First-principles data

Q: What does r²SCAN give for a neutral Ca vacancy (V$_{Ca}$) in Ca$_2$PtO$_4$ (space group Cmmm) (28-atom simulation cell)?
A: The total magnetic moment per cell is 1.948 μ_B and the largest local magnetic moment (spin contribution) is 0.193 μ_B.

Task: estimate the r²SCAN result for a (10$\bar{1}$0)-oriented LaAg$_3$In$_2$ surface (space group P6$_3$/mmc) (12.4 Å thin film) (remark: doubtful).
Answer: mean density of states in a window of roughly ±0.2 eV centred on E$_F$ 0.454 states/eV per atom

Task: estimate the PET-MAD-S 1.6 (machine-learned potential) result for Nb2Pt3 (space group Immm).
Answer: isotropic shear modulus μ (Hill approximation) 97.25 GPa, VRH Young's modulus 252.5 GPa, Poisson's ratio (Voigt–Reuss–Hill average) 0.298, longitudinal sound velocity v$_l$ (polycrystalline) 4.609 km/s, speed of sound (shear waves, polycrystal) 2.472 km/s and Debye temperature (elastic) 325.6 K

Q: What does r²SCAN give for KRhSe$_2$ (space group R$\bar{3}$m)?
A: The formation energy from the elements is -0.87 eV atom⁻¹.

Task: estimate the OFR2 result for an As substitutional on Ge (As$_{Ge}$) in ordered Ge$_{0.2}$Si$_{0.8}$ (space group I4$_1$/a) (site fraction 1/8) (remark: doubtful: it includes the strain energy of another functional's geometry).
Answer: ΔE$_{sub}$ 0.53 eV

Q: What does GGA-PBEsol give for ordered Al$_{0.2}$In$_{0.8}$P$_{0.4}$Sb$_{0.6}$ (space group Cm)?
A: The atomic volume is 29.4 Å3/atom.

Q: What does HSEsol+SOC give for a Hf substitutional on Zr (Hf$_{Zr}$) in Zr$_2$Ta$_2$WC$_5$ (space group C2/m) (site fraction 1/6)?
A: The mean density of states in a window of roughly ±0.4 eV centred on E$_F$ is 0.214 states/eV per atom.

Q: What does r²SCAN give for the (001) surface of FePt2 (space group I4/mmm) (11.3 Å film)?
A: The vacuum work function is 5.09 eV.

Q: What does GGA-PBEsol give for Sc$_4$Rh$_8$Zn$_2$CdGa (space group I4/mmm)?
A: The formation energy from the elements is -0.77 eV atom⁻¹.

As measured, MoTe2 (P63/mmc) has a volume of 24.96 Å³/atom (diffraction).
Task: estimate the HSE06+D3(BJ) result for MoTe2 (space group P21/m).
Answer: atomic volume 23.2 Å3/atom

Task: estimate the r2SCAN+D3(BJ) result for a freestanding sheet of SnP$_2$O$_6$F$_2$ (space group P$\bar{3}$) (1 layer thick).
Answer: calculated band gap 5.63 eV

Task: estimate the GGA-PBEsol result for Hf2Ti2VSe10 (space group C2/m).
Answer: calculated band gap 0.00 eV

Task: estimate the r²SCAN result for a Co substitutional on Ir (Co$_{Ir}$) in BaIr$_2$In$_9$ (space group P6/mmm) (site fraction 1/4).
Answer: unit-cell edge length a 8.863 angstrom, unit cell dimension c 4.324 angstrom, average of the 9 shortest interatomic distances from the doping site 2.741 angstrom and ΔV/V (per-atom volumes) -1.322 %

Task: estimate the r2SCAN+SOC result for NbMo$_2$Pt$_2$Si$_6$ (space group Cm).
Answer: formation energy from the elements -0.32 eV atom⁻¹

Q: What does LDA+SOC give for a neutral Mg-on-Au antisite (next to 6 Au, 1 Ga and 7 Mg) in Mg5Au6Ga (space group C2/m) (24-atom cell) (remark: doubtful)?
A: The mean density of states in a window of roughly ±0.4 eV centred on E$_F$ is 0.313 states/eV per atom.

Task: estimate the LDA result for a (1 1 0)-oriented V$_2$Al$_3$ surface (space group P4/m) (8.5 Å thin film) (remark: doubtful: it includes the strain energy of another functional's geometry).
Answer: surface energy σ 2.51 J/m^2